Relaxed structures from a DFT study of W on Pb's site in PbZrO3 (Pbam)

They can include metastable forms and reference structures, such as a clean host or a free molecule. Learned potentials proposed many of the starting structures, and made any amorphous part.

A periodic cell (O48Pb15WZr16, charge +3, atomic moments summing to 0.9 μB), relaxed in r2SCAN with forces of up to 0.15 eV/Å left:
80
Lattice="-5.9157 0 8.2202 5.9157 0 8.2202 0 11.8259 0" pbc="T T T"
Zr -1.374 7.356 2.026
O -0.256 9.123 1.954
O 0.104 5.937 2.278
O 0.044 2.93 2.359
O 0.369 0.471 2.709
O -1.455 1.704 4.106
W 0.544 1.92 4.105
O 1.815 3.307 4.11
Pb -1.777 4.523 4.1
Pb 1.723 7.406 4.113
O -1.629 7.724 4.108
O 1.36 9.972 4.105
Pb -1.149 10.131 4.112
O 0.374 0.471 5.509
O 2.996 5.766 5.663
O 0.033 2.933 5.848
O -2.89 5.859 5.842
O 0.113 5.944 5.925
Zr 4.381 1.46 6.141
Zr 1.581 10.41 6.111
O 3.22 11.611 6.123
Zr -1.578 1.416 6.228
Zr 1.51 4.406 6.185
Zr -1.37 7.353 6.188
Zr -4.374 10.311 6.171
O -2.801 11.66 6.169
O -0.266 9.13 6.257
O -3.17 8.655 6.374
O 2.708 8.695 6.373
O -2.863 2.964 6.458
O 3.098 2.991 6.568
Pb -4.66 1.357 7.97
O -1.09 1.19 8.182
Pb -1.746 4.312 8.186
Pb 4.176 4.304 8.222
O 1.711 4.753 8.174
O -1.763 7.057 8.24
O 4.162 7.072 8.191
Pb -4.166 7.459 8.206
Pb 1.757 7.474 8.226
Pb 4.626 10.272 8.155
O 1.158 10.643 8.162
O 4.823 1.163 8.252
O -4.185 4.761 8.258
Pb -1.279 10.284 8.284
O -4.762 10.636 8.265
Pb 1.269 1.362 8.457
O -2.78 3.031 9.896
O 3.076 2.981 9.969
O 2.768 8.677 10.039
O 0.143 2.873 10.082
O -3.194 8.702 10.052
O -0.208 9.001 10.102
Zr 4.34 1.417 10.202
Zr -4.407 4.411 10.243
Zr -1.537 1.455 10.287
Zr 1.426 4.447 10.272
Zr -1.442 7.371 10.296
Zr 1.538 10.304 10.264
Zr -4.335 10.403 10.32
O -2.721 11.632 10.289
O 3.078 11.694 10.273
O 0.198 0.131 10.459
O -0.034 5.887 10.517
O 3.01 5.872 10.591
O -2.941 5.781 10.789
Pb 1.172 1.463 12.295
O -1.266 1.698 12.327
O 1.628 4.095 12.328
Pb -1.51 4.495 12.29
O -1.667 7.808 12.326
O 1.359 10.069 12.327
Pb 1.825 7.382 12.352
Pb -1.179 10.255 12.351
O 0.01 5.93 14.143
O 0.231 0.163 14.198
Zr 1.42 4.439 14.374
Zr -1.44 7.362 14.356
O -0.235 9.034 14.526
O 0.096 2.914 14.617

A periodic cell (O48Pb15WZr16, charge +3, atomic moments summing to 0.9 μB), relaxed in r2SCAN with forces of up to 0.17 eV/Å left:
80
Lattice="-5.9157 0 8.2202 5.9157 0 8.2202 0 11.8259 0" pbc="T T T"
O -0.217 9.106 1.913
O 0.16 2.759 1.972
Zr -1.375 7.386 2.002
O 0.039 5.889 2.317
O 0.322 0.297 2.643
W 0.567 1.693 3.869
O -1.291 1.972 4.089
Pb -1.704 4.706 4.081
Pb 1.764 7.36 4.107
O -1.627 7.732 4.091
O 1.36 9.987 4.092
Pb -1.154 10.131 4.071
O 1.404 3.351 4.169
O 0.425 0.544 5.443
O 3.001 5.798 5.692
O -2.878 5.871 5.846
O 0.089 5.96 5.865
O -2.736 11.721 6.041
O 3.223 11.653 6.04
Zr 1.635 10.396 6.093
Zr 1.458 4.421 6.22
Zr -1.36 7.403 6.182
Zr -4.304 10.392 6.163
Zr -1.524 1.514 6.263
O -3.152 8.671 6.331
O -0.243 9.158 6.252
O 2.76 8.724 6.367
O -2.877 2.963 6.497
O 3.071 3.012 6.507
O -0.007 3.035 6.656
Pb -4.638 1.539 8.132
Pb 4.203 4.448 8.123
Pb -4.14 7.447 8.136
Pb 4.71 10.304 8.125
O 1.182 10.657 8.147
O -1.137 1.002 8.195
O 4.781 1.094 8.201
Pb 1.24 1.595 8.227
Pb -1.62 4.345 8.223
O -4.26 4.78 8.241
O 1.764 4.869 8.186
O -1.727 7.1 8.214
O 4.179 7.07 8.184
Pb 1.759 7.51 8.232
O -4.704 10.665 8.238
Pb -1.218 10.307 8.251
O 0.126 2.904 9.918
O -2.825 2.991 9.927
O 3.029 3.015 9.891
O -3.159 8.666 10.039
O 2.792 8.701 10.036
Zr 4.273 1.515 10.089
O -0.139 8.989 10.085
Zr -4.426 4.418 10.197
Zr 1.576 10.375 10.23
Zr -1.511 1.459 10.277
Zr 1.441 4.48 10.277
Zr -1.404 7.417 10.281
Zr -4.276 10.326 10.286
O -2.779 11.695 10.396
O 3.126 11.73 10.391
O -0.056 5.872 10.476
O 0.148 0.07 10.605
O 3.021 5.884 10.597
O -2.959 5.776 10.769
Pb 1.208 1.447 12.31
O -1.251 1.81 12.306
O 1.588 4.09 12.309
Pb -1.482 4.584 12.306
Pb 1.816 7.528 12.342
O -1.634 7.751 12.313
O 1.456 10.035 12.313
Pb -1.103 10.373 12.355
O 0.178 0.093 14.036
O -0.005 5.909 14.165
Zr -1.518 1.499 14.329
Zr -1.409 7.407 14.337
Zr 1.453 4.449 14.35
O -0.165 9.029 14.532
O 0.126 2.892 14.657

A periodic cell (O48Pb15WZr16, charge +4), relaxed in HSE06:
80
Lattice="-5.9157 0 8.2202 5.9157 0 8.2202 0 11.8259 0" pbc="T T T"
O -0.134 8.95 1.884
O 0.328 2.6 1.992
Zr -1.433 7.326 2.018
Zr 1.372 10.22 2.093
O -0.092 5.757 2.296
O -0.023 0.096 2.525
W 0.898 1.493 3.649
O -1.132 1.87 4.031
Pb -1.751 4.537 4.018
O -1.653 7.725 4.093
O 1.352 9.979 4.125
O 1.442 3.209 4.157
Pb 1.756 7.305 4.181
Pb -1.261 10.114 4.221
O 0.688 0.614 5.243
O 2.952 5.8 5.708
O -2.92 5.885 5.827
O 0.06 5.903 5.894
O -2.638 11.675 5.984
Zr 4.38 1.489 6.138
Zr -1.507 1.594 6.145
Zr 1.658 10.343 6.104
Zr 1.447 4.359 6.217
Zr -1.366 7.341 6.165
O -0.277 9.144 6.239
Zr -4.269 10.442 6.178
O 3.272 11.582 6.177
O -2.878 2.961 6.291
O -3.17 8.683 6.301
O 2.766 8.72 6.415
O 3.058 2.982 6.505
O -0.006 2.987 6.659
Pb 4.654 10.347 8.006
Pb -4.737 1.495 8.059
Pb -4.114 7.531 8.127
O 1.121 10.675 8.114
O -1.28 1.114 8.202
O 4.749 1.215 8.235
Pb -1.661 4.412 8.181
Pb 4.154 4.361 8.155
O -4.242 4.682 8.235
O 1.735 4.747 8.194
O 4.148 7.038 8.204
O -1.77 7.093 8.206
Pb 1.189 1.543 8.252
Pb 1.771 7.501 8.29
Pb -1.205 10.34 8.264
O -4.59 10.667 8.26
O -2.649 3.233 10.048
O -3.088 8.837 10.05
O 2.816 8.794 9.994
O 0.181 2.774 10.05
O 3.139 3.125 10.057
O -0.098 8.872 10.051
Zr 4.241 1.444 10.196
Zr -4.444 4.421 10.182
Zr 1.488 10.357 10.242
O 2.821 0.072 10.312
Zr -1.489 1.564 10.297
Zr 1.42 4.487 10.273
Zr -1.452 7.425 10.282
O -0.185 5.767 10.402
O -0.228 11.689 10.474
O 2.896 5.947 10.611
O -3.088 5.868 10.776
O -3.521 0.741 11.106
Pb -1.564 4.571 12.193
O -1.18 1.781 12.342
O 1.508 4.102 12.306
O -1.626 7.71 12.331
O 1.361 10.106 12.32
Pb 1.162 1.575 12.374
Pb 1.808 7.465 12.43
Pb -1.068 10.276 12.417
O 0.198 0.113 14.2
O 0.022 5.949 14.206
Zr 1.417 4.469 14.352
Zr -1.419 7.355 14.366
O -0.199 9.037 14.547
O 0.127 2.884 14.604

A periodic cell (O48Pb15WZr16, charge +3, net moment 1 μB), relaxed in HSE06 with forces of up to 0.19 eV/Å left:
80
Lattice="-5.9157 0 8.2202 5.9157 0 8.2202 0 11.8259 0" pbc="T T T"
O -0.109 8.979 1.9
O 0.337 2.571 1.999
Zr 1.462 4.423 2.046
Zr -1.412 7.355 2.026
Zr 1.461 10.296 2.111
O -0.095 5.767 2.295
O -0.042 0.052 2.519
W 0.866 1.461 3.612
O -1.183 1.949 4.042
Pb -1.775 4.525 4.005
O 1.466 3.432 4.116
O -1.653 7.723 4.099
O 1.355 9.967 4.136
Pb 1.771 7.333 4.201
Pb -1.22 10.104 4.186
O 0.661 0.613 5.214
O 2.968 5.807 5.737
O -2.926 5.896 5.867
O 0.069 5.912 5.893
O -2.633 11.68 5.987
Zr 4.369 1.475 6.145
Zr -1.509 1.607 6.123
Zr 1.444 4.327 6.106
Zr 1.668 10.331 6.123
Zr -1.364 7.329 6.172
Zr -4.257 10.453 6.168
O 3.26 11.576 6.163
O -2.879 2.969 6.307
O -3.176 8.685 6.319
O -0.275 9.137 6.253
O 2.756 8.7 6.404
O 3.05 2.968 6.492
O -0.005 2.981 6.653
Pb -4.732 1.525 8.06
Pb 4.095 4.371 8.14
Pb -4.11 7.534 8.148
Pb 4.719 10.32 8.061
O 1.117 10.677 8.117
O -1.29 1.128 8.21
O 4.753 1.218 8.242
Pb -1.691 4.395 8.208
O 1.731 4.71 8.185
O -1.764 7.105 8.215
O 4.169 7.071 8.21
Pb -1.195 10.309 8.247
Pb 1.147 1.584 8.293
O -4.239 4.614 8.262
Pb 1.787 7.457 8.307
O -4.599 10.656 8.254
O 2.842 8.817 9.989
O -3.055 8.864 10.048
O -0.074 8.86 10.03
O 0.189 2.769 10.105
O 3.146 3.135 10.074
O -2.623 3.238 10.094
Zr 4.235 1.446 10.207
Zr 1.49 10.351 10.244
O 2.817 0.077 10.336
Zr -1.587 1.477 10.302
Zr 1.405 4.494 10.253
Zr -1.443 7.425 10.296
O -0.191 5.768 10.39
O -0.211 11.696 10.492
O 2.879 5.981 10.565
O -3.083 5.893 10.758
O -3.473 0.585 10.894
Pb -1.624 4.475 12.153
Pb 1.109 1.616 12.293
O -1.235 1.769 12.34
O 1.529 4.128 12.311
O -1.617 7.722 12.336
O 1.374 10.085 12.321
Pb 1.821 7.447 12.45
Pb -1.063 10.307 12.474
O 0.175 0.083 14.178
O 0.055 5.972 14.245
Zr 1.415 4.466 14.376
Zr -1.41 7.342 14.365
O -0.197 9.034 14.55
O 0.119 2.877 14.585

A periodic cell (O48Pb15WZr16, charge +2, net moment 2 μB), relaxed in HSE06 with forces of up to 0.11 eV/Å left:
80
Lattice="-5.9157 0 8.2202 5.9157 0 8.2202 0 11.8259 0" pbc="T T T"
O -0.253 9.11 1.934
Zr -1.392 7.382 2.043
Zr 1.453 4.433 2.066
O 0.147 2.814 2.213
O 0.04 5.925 2.246
O 0.218 0.312 2.71
O -1.494 1.772 4.108
W 0.513 1.904 4.108
O 1.615 3.597 4.107
Pb -1.84 4.558 4.102
Pb 1.788 7.453 4.109
O -1.658 7.694 4.108
O 1.372 9.98 4.107
Pb -1.083 10.302 4.1
O 0.224 0.316 5.511
O 2.952 5.821 5.692
O -2.93 5.875 5.845
O 0.141 2.819 5.999
O 0.045 5.929 5.966
Zr 1.453 4.433 6.147
Zr 1.563 10.43 6.116
O 3.111 11.717 6.147
Zr -1.584 1.443 6.214
Zr 4.376 1.474 6.15
Zr -1.39 7.382 6.171
Zr -4.375 10.344 6.17
O -2.88 11.739 6.161
O -0.251 9.107 6.29
O -3.173 8.691 6.389
O 2.729 8.733 6.378
O -2.827 3.013 6.453
O 3.135 3.046 6.487
Pb -4.685 1.452 8.101
Pb 4.678 10.269 8.145
O -1.094 1.197 8.187
O 4.817 1.191 8.249
Pb -1.821 4.357 8.202
Pb 4.097 4.354 8.22
O 1.706 4.703 8.18
O -1.777 7.095 8.232
O 4.142 7.101 8.203
Pb -4.13 7.491 8.214
Pb 1.785 7.494 8.223
O 1.138 10.69 8.179
Pb 1.235 1.454 8.315
O -4.205 4.707 8.255
Pb -1.234 10.27 8.288
O -4.779 10.679 8.254
O 3.1 3.025 9.984
O -2.768 3.059 9.956
O 2.749 8.701 10.042
O 0.196 2.808 10.091
O -3.183 8.736 10.057
O -0.185 8.98 10.065
Zr 4.333 1.444 10.22
Zr -1.54 1.474 10.281
Zr 1.401 4.454 10.272
Zr -1.432 7.383 10.294
Zr 1.538 10.345 10.266
Zr -4.351 10.431 10.317
O -2.812 11.725 10.284
O 3.026 11.749 10.282
O -0.064 5.868 10.46
O 0.071 0.02 10.59
O 2.978 5.883 10.591
O -2.972 5.827 10.746
Pb 1.117 1.504 12.314
O -1.32 1.742 12.327
O 1.62 4.121 12.327
Pb -1.648 4.525 12.315
Pb 1.845 7.431 12.333
O -1.653 7.746 12.327
O 1.369 10.034 12.328
Pb -1.108 10.391 12.335
O 0.081 0.029 14.072
O -0.051 5.882 14.197
Zr 1.4 4.453 14.378
Zr -1.432 7.38 14.36
O 0.179 2.822 14.578
O -0.195 8.99 14.579

A periodic cell (O48Pb15WZr16, charge +1, net moment 1 μB), relaxed in HSE06 with forces of up to 0.19 eV/Å left:
80
Lattice="-5.9157 0 8.2202 5.9157 0 8.2202 0 11.8259 0" pbc="T T T"
O -0.05 8.823 1.756
Zr -1.391 7.357 2.05
O -0.279 11.544 2.115
O 0.299 2.685 2.245
O -0.131 5.722 2.264
O -1.243 1.382 4.106
W 0.427 2.507 4.104
O 1.773 3.967 4.106
Pb -1.628 4.572 4.105
O -1.677 7.638 4.106
Pb 1.886 7.55 4.107
O 1.245 10.118 4.106
Pb -1.091 10.438 4.108
O 2.856 6.003 5.807
O -0.129 5.725 5.946
O 0.296 2.69 5.964
O -3.151 6.082 5.978
O 2.906 0.072 6.092
Zr 4.325 1.493 6.141
O -0.276 11.548 6.098
O -3.175 0.161 6.194
Zr -1.62 1.373 6.23
Zr 1.559 4.564 6.2
Zr -1.391 7.357 6.163
Zr 1.562 10.416 6.167
O -2.692 3.135 6.273
O 2.84 8.81 6.331
O 3.252 3.213 6.386
O -0.051 8.826 6.454
O -2.988 8.888 6.451
Pb -4.679 1.398 8.038
Pb -1.164 10.249 8.035
Pb -4.099 7.532 8.137
O -1.182 1.385 8.215
O 4.733 1.385 8.217
Pb -1.701 4.37 8.19
Pb 4.216 4.373 8.241
O -4.197 4.628 8.231
O 1.721 4.631 8.2
O -1.738 7.051 8.224
O 4.176 7.051 8.208
O -4.702 10.673 8.205
O 1.214 10.672 8.227
Pb 1.818 7.531 8.298
Pb 1.238 1.394 8.39
Pb 4.752 10.249 8.397
O -2.665 3.212 10.044
O -0.018 8.85 10.013
O 2.928 8.887 9.984
O 0.283 2.722 10.139
O -3.075 8.812 10.1
O 2.739 0.164 10.236
Zr 4.295 1.373 10.202
O 3.225 3.136 10.162
Zr -4.356 4.564 10.233
O -3.008 0.07 10.343
Zr -1.591 1.493 10.29
Zr 1.423 4.454 10.286
Zr -1.396 7.396 10.265
Zr 1.484 10.324 10.289
Zr -4.355 10.416 10.265
O -0.162 5.756 10.377
O 2.763 6.082 10.453
O -3.06 6.005 10.623
O -0.106 11.762 10.602
Pb 1.1 1.589 12.325
O -1.304 1.848 12.326
O 1.423 4.202 12.326
Pb -1.59 4.451 12.33
Pb 1.835 7.321 12.326
O -1.615 7.686 12.326
O 1.339 10.046 12.326
Pb -1.169 10.482 12.324
O -0.107 11.762 14.051
O -0.164 5.755 14.275
Zr 1.424 4.455 14.366
Zr -1.396 7.397 14.387
Zr 1.484 10.325 14.363
O 0.282 2.723 14.513
O -0.016 8.847 14.641

A periodic cell (O48Pb15WZr16), relaxed in HSE06:
80
Lattice="-5.9157 0 8.2202 5.9157 0 8.2202 0 11.8259 0" pbc="T T T"
O 0.332 2.799 1.845
O -0.21 9.092 1.899
Zr -1.406 7.449 2.048
O -0.105 5.827 2.259
O 0.205 0.317 2.688
W 0.314 2.169 3.804
O 1.525 3.792 3.994
Pb -1.61 4.465 3.973
Pb 1.841 7.48 4.134
O -1.713 7.655 4.107
O 1.345 10.042 4.134
Pb -1.113 10.601 4.083
O -1.558 1.335 4.192
O 0.199 2.611 5.799
O 2.843 5.843 5.75
O -0.129 5.71 5.919
O -3.187 6.127 6.001
Zr 1.453 4.378 6.105
Zr -1.394 7.33 6.133
O -0.209 11.554 6.066
O 2.975 11.8 6.123
Zr -1.584 1.438 6.245
Zr 4.356 1.46 6.157
Zr -4.398 10.368 6.185
Zr 1.556 10.391 6.151
O -3.075 0.068 6.297
O -2.745 3.133 6.341
O 3.159 3.091 6.397
O 2.797 8.725 6.405
O -0.06 8.797 6.474
O -3.006 8.879 6.499
Pb -1.16 10.273 8.031
Pb -4.688 1.468 8.13
Pb 4.134 4.45 8.123
O 1.616 4.557 8.145
Pb -4.084 7.469 8.051
O 4.79 1.147 8.205
O -1.074 1.373 8.246
Pb -1.742 4.392 8.198
O -4.141 4.728 8.222
O -1.751 7.045 8.236
O 4.17 7.051 8.212
Pb 4.685 10.344 8.206
O 1.227 10.64 8.242
Pb 1.773 7.527 8.26
O -4.812 10.723 8.289
Pb 1.28 1.383 8.42
O -2.653 3.195 10.047
O 2.839 8.787 9.983
O 3.187 3.204 10.14
O -3.123 8.798 10.104
O -0.092 8.919 10.111
O 0.309 2.735 10.184
Zr -4.429 4.545 10.227
O 2.977 0.006 10.252
Zr -1.544 1.51 10.298
Zr 4.397 1.575 10.258
Zr 1.409 4.495 10.258
Zr -1.434 7.436 10.272
Zr -4.323 10.429 10.316
Zr 1.582 10.37 10.296
O -2.841 11.798 10.324
O -0.165 5.804 10.43
O 2.801 6.049 10.456
O 0.047 0.007 10.617
O -3.025 5.95 10.714
Pb 1.133 1.59 12.298
O -1.275 1.79 12.338
O 1.453 4.215 12.326
Pb -1.622 4.528 12.266
Pb 1.836 7.344 12.287
Pb -1.09 10.447 12.255
O -1.662 7.69 12.351
O 1.412 10.054 12.36
O -0.058 11.752 14.043
O -0.178 5.768 14.282
Zr 1.421 4.451 14.354
Zr -1.415 7.396 14.388
O 0.213 2.787 14.595
O -0.078 8.881 14.639

A periodic cell (O48Pb15WZr16, charge -1, net moment 3 μB), relaxed in HSE06 with forces of up to 0.18 eV/Å left:
80
Lattice="-5.9157 0 8.2202 5.9157 0 8.2202 0 11.8259 0" pbc="T T T"
O -0.062 8.831 1.783
O 0.31 2.65 2.018
Zr 1.475 4.478 2.049
Zr -1.404 7.378 2.063
O -0.23 11.554 2.103
O -0.132 5.76 2.269
O -1.322 1.287 4.105
W 0.348 2.551 4.106
O 1.799 3.986 4.106
Pb -1.573 4.573 4.11
Pb 1.906 7.474 4.096
O -1.721 7.684 4.106
O 1.259 10.136 4.106
Pb -1.105 10.557 4.106
O 2.85 5.96 5.824
O -0.136 5.759 5.944
O 2.923 0.055 6.078
Zr 4.347 1.474 6.144
O -3.226 6.152 6.057
Zr -1.405 7.381 6.15
O -0.232 11.555 6.11
O -3.098 0.138 6.186
Zr -1.552 1.461 6.205
O 0.309 2.653 6.196
Zr 1.473 4.481 6.163
Zr -4.387 10.372 6.161
Zr 1.581 10.387 6.15
O -2.72 3.146 6.281
O 2.855 8.797 6.307
O 3.243 3.175 6.385
O -0.061 8.832 6.429
O -2.975 8.908 6.458
Pb -1.158 10.324 7.988
Pb -4.683 1.472 8.149
Pb -4.111 7.477 8.064
O -1.182 1.29 8.237
O 4.735 1.291 8.194
Pb 4.167 4.415 8.179
O -4.209 4.617 8.249
O 1.71 4.619 8.182
O -1.742 7.064 8.216
O 4.173 7.061 8.217
O -4.694 10.646 8.212
O 1.221 10.644 8.22
Pb 1.231 1.47 8.277
Pb -1.748 4.412 8.253
Pb 1.808 7.477 8.364
Pb 4.758 10.323 8.447
O -2.678 3.171 10.041
O 2.939 8.904 9.975
O 0.266 2.738 10.088
O -3.065 8.794 10.136
O -0.006 8.841 10.086
O 2.823 0.133 10.244
Zr 4.364 1.461 10.226
O 3.194 3.142 10.15
Zr -1.408 7.403 10.249
Zr -1.567 1.477 10.289
Zr 1.419 4.456 10.284
O -0.184 5.745 10.308
Zr -4.334 10.39 10.282
Zr 1.531 10.372 10.27
O -2.986 0.05 10.359
O 2.695 6.146 10.376
O -3.066 5.96 10.607
O -0.069 11.767 10.648
Pb 1.113 1.592 12.332
O -1.283 1.856 12.326
O 1.366 4.214 12.326
Pb -1.666 4.458 12.335
Pb 1.823 7.354 12.323
O -1.61 7.609 12.326
O 1.392 10.04 12.325
Pb -1.093 10.411 12.317
O -0.072 11.765 14.002
O -0.19 5.739 14.343
Zr 1.419 4.459 14.367
Zr -1.411 7.405 14.401
O 0.271 2.734 14.558
O 0.001 8.833 14.571

A periodic cell (O48Pb15WZr16, charge -2, net moment 2 μB), relaxed in HSE06:
80
Lattice="-5.9157 0 8.2202 5.9157 0 8.2202 0 11.8259 0" pbc="T T T"
O -0.058 8.836 1.804
O 0.287 2.673 1.96
Zr 1.448 4.432 2.086
Zr -1.397 7.39 2.059
O -0.216 11.561 2.135
O -0.121 5.777 2.282
O -1.444 1.244 4.104
W 0.252 2.574 4.107
O 1.808 4 4.106
Pb -1.606 4.612 4.121
Pb 1.904 7.422 4.08
O -1.734 7.695 4.106
O 1.269 10.122 4.108
Pb -1.125 10.551 4.102
O 2.869 5.949 5.817
O -0.136 5.77 5.941
O 2.929 0.033 6.076
Zr 4.345 1.46 6.146
Zr 1.446 4.437 6.125
O -3.236 6.168 6.064
Zr 1.575 10.373 6.145
O -0.228 11.557 6.079
O -3.093 0.128 6.234
Zr -1.489 1.506 6.158
Zr -1.399 7.398 6.152
Zr -4.367 10.384 6.166
O 0.29 2.67 6.257
O -2.729 3.159 6.318
O 2.855 8.789 6.33
O 3.22 3.144 6.394
O -0.05 8.831 6.414
O -2.968 8.909 6.465
Pb -1.173 10.4 7.974
Pb -4.655 1.456 8.096
Pb -4.111 7.458 8.064
O 4.757 1.232 8.173
Pb 4.131 4.411 8.169
O 1.72 4.651 8.179
O -1.736 7.07 8.215
O 4.18 7.061 8.217
O -4.706 10.64 8.22
O 1.203 10.64 8.212
O -1.164 1.23 8.256
Pb 1.255 1.458 8.328
Pb -1.783 4.409 8.262
O -4.199 4.65 8.252
Pb 1.818 7.458 8.34
Pb 4.746 10.399 8.464
O -2.705 3.137 10.031
O 2.936 8.893 9.968
O 0.259 2.746 10.093
O 3.176 3.145 10.111
O -3.071 8.78 10.136
O -0.016 8.854 10.126
O 2.844 0.108 10.19
Zr -1.406 7.408 10.245
Zr -1.566 1.469 10.286
Zr 4.426 1.507 10.27
Zr 1.418 4.459 10.277
O -0.167 5.763 10.332
Zr -4.338 10.376 10.288
Zr 1.556 10.383 10.26
O -2.965 0.018 10.368
O 2.699 6.148 10.375
O -3.04 5.944 10.62
O -0.048 11.771 10.655
Pb 1.116 1.577 12.337
O -1.275 1.842 12.327
O 1.391 4.218 12.327
Pb -1.672 4.507 12.337
Pb 1.814 7.371 12.318
O -1.619 7.614 12.328
O 1.43 10.053 12.324
Pb -1.067 10.389 12.299
O -0.059 11.762 13.994
O -0.182 5.749 14.323
Zr 1.414 4.462 14.375
Zr -1.409 7.412 14.401
O 0.273 2.735 14.548
O 0.01 8.827 14.543

A periodic cell (O48Pb15WZr16, charge -3, net moment 1 μB), relaxed in HSE06 with forces of up to 0.29 eV/Å left:
80
Lattice="-5.9157 0 8.2202 5.9157 0 8.2202 0 11.8259 0" pbc="T T T"
O -0.077 8.862 1.781
O 0.306 2.587 1.939
Zr -1.399 7.4 2.066
O -0.211 11.541 2.103
Zr 1.363 4.404 2.168
O -0.029 5.909 2.178
O -1.385 1.208 4.053
W 0.234 2.635 4.114
Pb 1.912 7.426 4.062
O -1.74 7.706 4.108
O 1.266 10.142 4.098
Pb -1.142 10.581 4.098
O 1.869 3.967 4.154
Pb -1.542 4.566 4.153
O 2.885 5.944 5.816
O -0.103 5.801 5.969
O 2.921 0.037 6.071
Zr 4.343 1.462 6.146
Zr -1.46 1.59 6.097
Zr 1.448 4.445 6.14
O -3.236 6.155 6.094
Zr 1.573 10.369 6.134
O -0.215 11.577 6.073
O -3.047 0.106 6.165
Zr -1.403 7.398 6.155
Zr -4.343 10.391 6.16
O 0.38 2.637 6.286
O 2.846 8.789 6.306
O 3.241 3.149 6.425
O -2.98 8.896 6.444
O -0.073 8.85 6.402
O -2.827 3.089 6.451
Pb -1.195 10.448 7.914
Pb -4.617 1.508 8.097
Pb -4.136 7.42 8.079
O 4.748 1.214 8.161
O -1.152 1.258 8.24
Pb 4.137 4.419 8.165
O 1.736 4.663 8.193
O -1.752 7.09 8.221
O 4.155 7.08 8.214
O -4.684 10.631 8.204
O 1.193 10.642 8.203
Pb 1.244 1.486 8.292
Pb -1.868 4.394 8.33
O -4.249 4.643 8.285
Pb 1.806 7.439 8.368
Pb 4.756 10.383 8.45
O -2.736 3.107 10.047
O 2.922 8.898 9.955
O 0.245 2.767 10.098
O 3.164 3.117 10.103
O -0.029 8.853 10.137
O 2.861 0.079 10.204
Zr 4.42 1.489 10.232
Zr -1.408 7.399 10.245
O -3.095 8.75 10.163
Zr 1.546 10.376 10.243
O -2.962 0.01 10.342
Zr -1.564 1.463 10.271
Zr 1.431 4.455 10.294
O -0.146 5.776 10.321
Zr -4.341 10.369 10.279
O 2.695 6.164 10.364
O -3.012 5.901 10.649
O -0.042 11.781 10.654
Pb 1.096 1.58 12.334
O -1.282 1.833 12.321
O 1.386 4.224 12.344
Pb -1.685 4.502 12.324
Pb 1.827 7.36 12.333
O -1.61 7.611 12.329
O 1.411 10.044 12.314
Pb -1.043 10.356 12.307
O -0.044 11.775 13.982
Zr 1.406 4.46 14.401
O -0.179 5.763 14.367
Zr -1.417 7.418 14.404
O -0.007 8.842 14.53
O 0.242 2.747 14.553

A periodic cell (O48Pb15WZr16, charge -4), relaxed in HSE06 with forces of up to 0.33 eV/Å left:
80
Lattice="-5.9157 0 8.2202 5.9157 0 8.2202 0 11.8259 0" pbc="T T T"
O -0.103 8.891 1.795
O 0.377 2.585 1.921
Zr -1.475 1.566 2.085
O 0.036 5.963 2.09
Zr -1.394 7.393 2.056
O -0.207 11.568 2.093
Zr 1.386 4.432 2.155
O -1.306 1.123 4.106
W 0.218 2.658 4.105
O 1.94 3.916 4.106
Pb -1.515 4.514 4.116
Pb 1.924 7.465 4.092
O -1.718 7.689 4.106
O 1.249 10.164 4.107
Pb -1.148 10.58 4.105
O 2.931 5.898 5.78
O 2.92 0.029 6.108
Zr -1.477 1.562 6.125
Zr 1.382 4.433 6.057
O 0.023 5.955 6.133
O -3.23 6.174 6.099
O -0.22 11.56 6.121
O -3.053 0.096 6.153
Zr 4.338 1.455 6.162
Zr -1.399 7.395 6.153
O 2.811 8.757 6.222
Zr -4.351 10.371 6.178
Zr 1.562 10.365 6.151
O 0.382 2.579 6.293
O 3.203 3.121 6.422
O -2.98 8.914 6.423
O -0.095 8.882 6.422
O -2.851 3.059 6.482
Pb -1.189 10.416 7.929
Pb -4.638 1.504 8.118
Pb 4.078 4.388 8.119
Pb -4.157 7.332 8.071
O -1.173 1.247 8.247
O 4.748 1.25 8.183
O 1.719 4.7 8.159
O -1.791 7.13 8.229
O 4.127 7.12 8.203
O -4.695 10.629 8.211
O 1.218 10.621 8.221
Pb 1.261 1.494 8.307
Pb -1.84 4.378 8.315
O -4.205 4.7 8.27
Pb 1.768 7.318 8.349
Pb 4.73 10.433 8.509
O 3.056 3.05 9.957
O -2.733 3.106 9.994
O 2.915 8.886 10.017
O 0.191 2.809 10.065
Zr -1.417 7.398 10.242
O -3.115 8.752 10.226
O -0.078 8.909 10.175
Zr 1.574 10.372 10.248
O -2.972 0.013 10.34
O 2.892 0.07 10.265
Zr -1.572 1.464 10.272
Zr 1.422 4.436 10.277
O -0.108 5.826 10.253
O 2.709 6.148 10.335
Zr -4.353 10.371 10.282
O -2.976 5.895 10.652
O -0.017 11.823 10.67
O -1.298 1.84 12.326
O 1.364 4.281 12.326
Pb -1.69 4.489 12.349
Pb 1.86 7.318 12.31
O -1.586 7.613 12.327
O 1.385 10.065 12.324
Pb -1.024 10.281 12.287
Pb 1.067 1.478 12.352
O -0.029 11.816 13.977
Zr 1.421 4.445 14.375
O -0.134 5.8 14.398
Zr -1.417 7.408 14.406
O -0.043 8.876 14.5
O 0.213 2.791 14.567
